Computed values

[HSE06] ThSi2-type YSi2 (I41/amd), -3% uniaxial strain along [100] (remark: without LO-TO splitting): highest phonon wavenumber at q = 0 (without LO–TO splitting) = 456 cm^-1
[r²SCAN] Pt₂CdZnMg₂O₈ (Imm2, no. 44), -1% uniaxial strain parallel to [010]: average volume per atom = 11.6 Å^3/atom
[PET-OMat-S (machine-learned potential)] Al₂Ga₂InP₅ (Cm, no. 8) (remark: without LO-TO splitting): highest phonon wavenumber at q = 0 (without LO–TO splitting) = 426 cm^-1
[PBEsol] GaPbTlF₆ (P3, no. 143): ρ_calc = 6.699 g/cm3, mean distance to the closest neighbouring atom = 2.057 angstrom, length of lattice vector a = 5.730 angstrom, mean Pb-site bond distance (CN = 3) = 2.400 angstrom
[GFN1-xTB (tight binding)] SnGe₂C₅ (R3m, no. 160): min. optical phonon freq. at Γ (imag. as negative) = 73.30 cm^-1
[r²SCAN] hexagonal lithium peroxide, +1.5% shear deformation between [0001] and [112̄0] (remark: without LO-TO splitting): highest phonon wavenumber at q = 0 (without LO–TO splitting) = 836 cm^-1; vs observed: unstrained LiO (P63/mmc): highest zone-centre phonon = 788 cm⁻¹ (powder, Raman)
[PBEsol+D3(BJ)] Al3AsSb2 (I-4m2), +3% uniaxial strain along [001], other dimensions held: E(ε) − E(0) = 6.563 meV per atom, uniaxial stress (tension positive) = 2.653 GPa
[WC] InNiAu (F4̄3m, no. 216), constrained to the AuAgIn lattice: DOS within ~0.2 eV of EF = 0.830 states/eV per atom, mean Fermi speed = 5.114 10⁵ m/s, largest local spin magnetic moment μ_spin = 0.000 μ_B
[MACE-MPA-0+D3(BJ) (machine-learned potential)] AlAsSiSe (P3m1, no. 156): bulk modulus B = 35 GPa
[LDA] Sn₃Fe₆SiGe₂ (Immm, no. 71): ΔHf = 0.21 eV/atom
[PET-MAD-S 1.6 (machine-learned potential)] CuGeP₂ (I4̄2d, no. 122): ΔHf = -0.07 eV/atom
[rVV10] ScPd2Zn (P4/mmm): DOS within ~0.2 eV of EF = 0.690 states/eV per atom, mean Fermi speed = 3.701 10⁵ m/s
[vdW-DF-cx] SnCuLaS₃ (P2₁/m, no. 11), +2% (001) biaxial strain: E(ε) − E(0) = 3.081 meV per atom, average in-plane stress (tensile positive) = 1.020 GPa
[r2SCAN+SOC] PbIn₂CaBr₆ (R3, no. 146), -1.5% uniaxial strain parallel to [0001]: calculated band gap Eg = 2.76 eV
[GW (G0W0@PBEsol)] Al₃In₄P₆Sb (Cm, no. 8), +4.5% shear deformation between [001] and [010]: calculated band gap Eg = 1.61 eV
[BEEF-vdW] SnAu₄Pd (C2/m, no. 12), +0.75% (010) biaxial strain: average volume per atom = 19.1 Å^3/atom
[LDA] Bi₃AuCu₂Mg₆ (Immm, no. 71) (remark: doubtful): DOS within ~0.4 eV of EF = 0.369 states/eV per atom
[PBEsol] TiNi (P4/nmm) (remark: without LO-TO splitting): highest phonon wavenumber at q = 0 (without LO–TO splitting) = 271 cm^-1
[PBEsol+D3(BJ)-ATM] B3 magnesium telluride, +2% uniaxial strain parallel to [001]: εs = 7.8; vs observed: unstrained MgTe (β, wurtzite, P63mc): static permittivity = 6.1
[r2SCAN+rVV10] Ti₂ZrSSe₅ (P3m1, no. 156): calculated band gap Eg = 0.00 eV
[SCAN] Mo₆As₅P (P6̄2m, no. 189): DOS within ~0.4 eV of EF = 0.406 states/eV per atom
[PBEsol+D3] Bi₂CaS₄ (R3̄m, no. 166): ΔHf = -1.03 eV/atom
[r²SCAN] TiBaAs₂ (P6₃/mmc, no. 194), +3.6% (0001) biaxial strain: min. optical phonon freq. at Γ (imag. as negative) = 63.76 cm^-1
[HSE06] Mg₂Cd₃Te₅ (Imm2, no. 44): calculated band gap Eg = 2.06 eV; vs observed: Cd0.6Mg0.4Te (alloy, F-43m): band gap = 2.35 eV (film, 5 K)